Calculated properties

formula & symmetry & case & method & remark & calculated band gap [eV] & experiment \\
\hline
InBr & Cmcm, orthorhombic & two-dimensional structure, 2 layers & LDA (VWN) & - & 1.38 & InBr (Cmcm): band gap 2.13 eV (an indirect exciton gap, at 2 K, by wavelength-modulated absorption, on a single crystal) \\
PbSn$_{2}$O$_{3}$ & P2$_{1}$/m, monoclinic & two-dimensional structure, 1 layer & rev-vdW-DF2 & - & 2.58 & - \\
NiAl & - & (110) surface slab, about 12 Å thick & AM05 & - & 0.00 & - \\
β-Sn$_{3}$N$_{4}$ & - & - & r2SCAN+rVV10 & - & 0.51 & Sn3N4 (γ, spinel, Fd-3m): band gap 1.55 eV \\
ellisite (Tl3AsS3) & R3m & - & HSE06@PBE & - & 1.61 & - \\
Re$_{2}$AlB$_{2}$ & Cmmm, orthorhombic & (110) surface plane, 11.7 Å film & DFT-LDA & - & 0.00 & - \\
Sc$_{2}$InGaN$_{4}$ & P4/mmm, tetragonal & (110) surface plane, 11.2 Å film & DFT (PBEsol) & doubtful: the gap is so narrow that the bands may be crossed or inverted & 0.08 & - \\
beta-Nb$_{2}$N & - & (11$\bar{2}$0) surface plane, 5.2 Å film & DFT (PBE) & - & 0.00 & bulk Nb2N (phase not stated): band gap 0 eV (a metal, no gap) \\
InMnPCl & R3m, rhombohedral & two-dimensional structure, 1 layer & DFT-LDA & - & 0.00 & - \\
Ga$_{3}$AlN$_{3}$P & Cm, monoclinic & (010) surface plane, 8.3 Å film & DFT (PBEsol) & - & 1.22 & - \\
Ga2SeS & P-3m1 & sheet, 4 layers & GLLB-SC & - & 2.45 & - \\
Sn$_{2}$GeSeTe$_{2}$ & P3m1, trigonal & (11$\bar{2}$0) surface plane, 8.5 Å film & optB86b-vdW & - & 0.74 & - \\
Sb$_{2}$S$_{3}$ & - & two-dimensional structure & DFT (PBEsol) & - & 1.31 & - \\
B1 KH & - & (001) surface plane, 11.2 Å film & DFT (PBEsol) & doubtful: the cell, or its vacuum, may be too small for this result & 3.12 & - \\
chalcopyrite ZnGeP2 & I-42d & (110) surface, 5.8 Å film & HSE03 & - & 0.74 & bulk ZnGeP2 (chalcopyrite, I-42d): band gap 2.2 eV (298 K) \\
PbCdSeTe & R3m, rhombohedral & (11$\bar{2}$0) surface plane, 6.4 Å film & DFT-LDA & - & 1.53 & - \\